r²SCAN run on Hf₂PbC (No. 194) finished: formation energy = -0.72 eV atom⁻¹
PBEsol run on CsRu₄Ga₂Sb₂ (No. 123) finished: formation energy = -0.09 eV atom⁻¹
r²SCAN run on W₂NiRu (No. 59) finished: B0 = 304 GPa
r²SCAN run on X1-Y₂SiO₅ finished: calculated energy gap = 5.41 eV; vs experiment: Y2SiO5 (C2/c): optical gap 6.69 eV (8 K)
r²SCAN run on Sc₂Mg₃Sn₃(101̄2) (No. 193), slab: large finished: *OH adsorption energy ΔE from r2SCAN = -2.07 eV
r²SCAN run on Sn(PO₄)(OH)·H₂O (No. 2) finished: volumetric mass density = 3.42 g/cc, cohesive energy = 4.49 eV atom⁻¹
r²SCAN run on AlB2-type VB₂(101̄1) finished: molecular H₂O adsorption energy (DFT, r2SCAN) = -0.60 eV
r²SCAN run on Mg₈Si₇PoF₄₈ (No. 2) finished: cell volume per atom = 11.5 A^3/atom